Simulation summary

When CdCuF₅ (space group C2/m) is calculated with DFT-HSE06 (remark: doubtful: the run may have ended in a false, metastable or unconverged electronic or spin state), the calculated energy gap is 0.00 eV.
We ran DFT-HSE06 on CrPRu (space group Pnma) (under an applied pressure of 7.5 GPa) and found that its calculated energy gap is 0.39 eV.
When Zr2N (space group I41/amd) is calculated with HISS, the calculated energy gap is 0.00 eV.
We ran DFT-HSE06 on As₂Sc₃Se (space group P6₃/mmc) (ε_[0001] = +3%, uniaxial) and found that its calculated energy gap is 0.00 eV.
When MgPbSn₂Te₄ (space group Pmm2) is calculated with DFT-HSE06, the calculated energy gap is 0.26 eV.
We ran DFT-r2SCAN on ordered AgCdIn₀.₅Ga₀.₅ (space group Pm) ((001) in-plane biaxial strain of +3.6%) and found that its calculated energy gap is 0.00 eV.
We ran OFR2 on ordered In₀.₅Al₀.₅As₀.₇₅Sb₀.₂₅ (space group R3m) (keeping the In₂Al₂P₃Sb lattice) (remark: doubtful: the gap is so narrow that the bands may be crossed or inverted) and found that its calculated energy gap is 0.08 eV.
When rorisite (CaFCl) (space group P4/nmm) (+1.2% biaxial strain in the (001) plane) is calculated with DD-r²SCANH, the calculated energy gap is 9.23 eV.
When rhombohedral NiLa2MnO6 (space group R-3) is calculated with DFT-HSE06, the calculated energy gap is 2.94 eV. In the lab, NiLa2MnO6 (phase not stated) shows a band gap of 1.08 eV (direct).
We ran TPSSh on ordered Sr₀.₈Ba₀.₂S (space group I4/m) and found that its calculated energy gap is 3.14 eV.
When MgHgSi2As4 (space group Ama2) is calculated with DFT (LDA), the calculated energy gap is 0.00 eV.
We ran BEEF-vdW on Co₃W (space group R3̄m) (keeping the NbCo₃ lattice) and found that its calculated energy gap is 0.00 eV.
When B₂CoFe₂ (space group P4/mbm) is calculated with HISS, the calculated energy gap is 0.00 eV.
When C₁₀H₇As₃ (space group P1̄) is calculated with r²SCAN+rVV10, the calculated energy gap is 1.54 eV.
When Cl₅GaNa₄ (space group C2/m) ((001) in-plane biaxial strain of -2%) is calculated with DFT-HSE06, the calculated energy gap is 4.60 eV.
We ran DFT-r2SCAN on CNb₃Pb (space group Cmcm) and found that its calculated energy gap is 0.00 eV.
When Ag₂Cs₂Se₄Zr (space group C222) is calculated with DD-RSH-CAM, the calculated energy gap is 3.45 eV.
We ran DFT-r2SCAN on SiTaV (space group I4/mmm) (keeping the ZrTaSi lattice) and found that its calculated energy gap is 0.00 eV.
When dizirconium silicide (space group I4/mcm) (ε_[001] = +1.5%, uniaxial) is calculated with HSE12s, the calculated energy gap is 0.00 eV. As measured, unstrained Zr2Si (tetragonal, I4/mcm) has a band gap of 0 eV (metallic, no gap).
We ran HSE06+D3 on AgAlP2SeS5 (space group P1) and found that its calculated energy gap is 2.81 eV.
We ran r²SCANh on α-tin monoselenide (space group Pnma) (shear strain of +2.25% between the [100] and [001] directions) and found that its calculated energy gap is 1.25 eV. Experiment gives unstrained SnSe (Pnma) a band gap of 0.88 eV (polycrystal, 95% dense, UV-Vis-NIR reflectance).
We ran DFT-HSE06 on C₆CrSi₄W (space group P3m1) ((0001) plane strained biaxially by +2.4%, remaining dimensions unchanged) and found that its calculated energy gap is 0.00 eV.
We ran DFT-PBEsol on ordered Co₃Al₀.₅Ga₀.₅Si₂ (space group P6/mmm) and found that its calculated energy gap is 0.00 eV.
When SrGe2I6 (space group C2/m) (-1% biaxial strain in the (001) plane) is calculated with GW (G0W0 from r²SCAN), the calculated energy gap is 3.39 eV.
We ran r²SCAN+D3(BJ) on titanium diselenide (space group R3m) (under an applied pressure of 0.5 GPa) and found that its calculated energy gap is 0.00 eV. In experiments on TiSe2 (1T, normal (undistorted) phase, P-3m1) at ambient pressure, the band gap is 0.08 eV (single crystal, ARPES).
When C₃Ge₆Si₅ (space group Cm) (under an applied pressure of 4 GPa) is calculated with BEEF-vdW, the calculated energy gap is 0.00 eV.
When W3Au (space group Pm-3n) (+1.6% uniaxial strain along [111]) is calculated with DFT-HSE06, the calculated energy gap is 0.00 eV.
When CuO₃Rh (space group C2/m) (keeping the CoCuO₃ lattice) is calculated with PBEsol+DMFT, the calculated energy gap is 0.00 eV.
When Zr2N2O (space group I4/mmm) (+3% biaxial strain in the (100) plane) is calculated with DSH, the calculated energy gap is 3.59 eV.
When Hg₃Pb₂S₄Se (space group Imm2) is calculated with DD-r²SCANH, the calculated energy gap is 1.33 eV.
We ran PBEsol+D3(BJ) on SnSiO4 (space group R3m) (remark: doubtful: the cells may differ in a second way, such as a distortion that only some of them made, so their differences needn't come from the stated change) and found that its calculated energy gap is 2.70 eV.
We ran vdW-DF2 on PtSe₈Sn₂Ti (space group P2/m) (keeping the ZrSn₂PtSe₈ lattice) and found that its calculated energy gap is 0.00 eV.